r²SCAN+U gives TlCoO2 (P21/m) a formation energy from the elements of -0.99 eV/atom.

r2SCAN gives 1T-zirconium ditelluride (P$\bar{3}$m1) a formation energy from the elements of -1.07 eV/atom. Experimentally, it has a formation enthalpy of -294.1 kJ/mol (powder, 298.15 K, fluorine combustion calorimetry).

r²SCAN+rVV10 gives dolomite-type SrSn(BO$_{3}$)$_{2}$ (R$\bar{3}$) a formation energy from the elements of -2.67 eV/atom.

r2SCAN gives Ge3SeS2 (Cmc21) a formation energy from the elements of -0.23 eV/atom.

r2SCAN gives Ba2CuHg (R3m) a formation energy from the elements of -0.25 eV/atom.

r2SCAN gives Cd$_{2}$Pb$_{3}$ (I4/mmm) a formation energy from the elements of 0.04 eV/atom.

HSE06+D3 predicts that Sn$_{2}$TeI$_{2}$ (R$\bar{3}$m) has a formation energy from the elements of -0.42 eV/atom.

PBEsol predicts that PbTiS$_{2}$ (R$\bar{3}$m) has a formation energy from the elements of -1.07 eV/atom.

r2SCAN predicts that LiMoZn$_{6}$ (Fm$\bar{3}$m) has a formation energy from the elements of -0.17 eV/atom.

r2SCAN predicts that CaRhCuZn3 (P-6m2) has a formation energy from the elements of -0.38 eV/atom.

r2SCAN gives TaO$_{2}$(ClO$_{2}$) (P2$_{1}$) a formation energy from the elements of -1.60 eV/atom.

r2SCAN predicts that Ru3OsSi4 (Im-3m) has a formation energy from the elements of -0.57 eV/atom.

r²SCAN+rVV10 predicts that HgTlSb (P63/mmc) has a formation energy from the elements of 0.02 eV/atom.

r2SCAN predicts that Ca$_{2}$Mg$_{3}$Ag (P6$_{3}$/mmc) has a formation energy from the elements of -0.18 eV/atom.

r2SCAN gives HfTiRu2 (P4/mmm) a formation energy from the elements of -0.82 eV/atom.

r²SCAN+rVV10 predicts that NeCs2PdBr6 (Fm-3m) has a formation energy from the elements of -1.06 eV/atom.

r2SCAN gives Y2TcRuSi2 (Pmn21) a formation energy from the elements of -0.73 eV/atom.

HSE06 gives ThSn$_{2}$O$_{4}$ (I4/mmm) a formation energy from the elements of -2.38 eV/atom.

r²SCAN+D4 predicts that W$_{2}$O$_{5}$Cl$_{2}$ (Cmm2) has a formation energy from the elements of -2.02 eV/atom.

r2SCAN predicts that KBr2(ClO2) (C2) has a formation energy from the elements of -0.49 eV/atom.

r2SCAN predicts that Lu3GaZr2F20 (C2) has a formation energy from the elements of -3.99 eV/atom.

r2SCAN predicts that SrCa$_{7}$Pd$_{2}$ (Fm$\bar{3}$m) has a formation energy from the elements of -0.30 eV/atom.

r²SCAN+rVV10 predicts that indium sulfide (Ia$\bar{3}$) has a formation energy from the elements of -0.72 eV/atom. Experimentally, In2S3 (I41/amd) has a formation enthalpy of -82.8 kcal/mol, or -0.718 eV/atom (Knudsen mass spectrometry).

r²SCAN+D3 predicts that Sb$_{2}$OF$_{4}$ (Cm) has a formation energy from the elements of -2.23 eV/atom.

rev-vdW-DF2 predicts that Pb2BiO2 (C2/m) has a formation energy from the elements of -0.92 eV/atom.

r2SCAN gives NaSi2N3 (Cmc21) a formation energy from the elements of -1.22 eV/atom.

r2SCAN gives Ru7GaSi5P (P212121) a formation energy from the elements of -0.60 eV/atom.

r²SCAN+rVV10 gives SrGe2Br6 (P212121) a formation energy from the elements of -1.15 eV/atom.

r²SCAN+rVV10 gives Cs2PdP2 (Cmcm) a formation energy from the elements of -0.41 eV/atom.

r2SCAN predicts that TiBe$_{2}$B$_{4}$ (Immm) has a formation energy from the elements of -0.41 eV/atom.

r²SCAN+rVV10 gives WP2H (R-3m) a formation energy from the elements of -0.26 eV/atom.

r2SCAN gives Rh$_{2}$Be (I4/mmm) a formation energy from the elements of -0.37 eV/atom.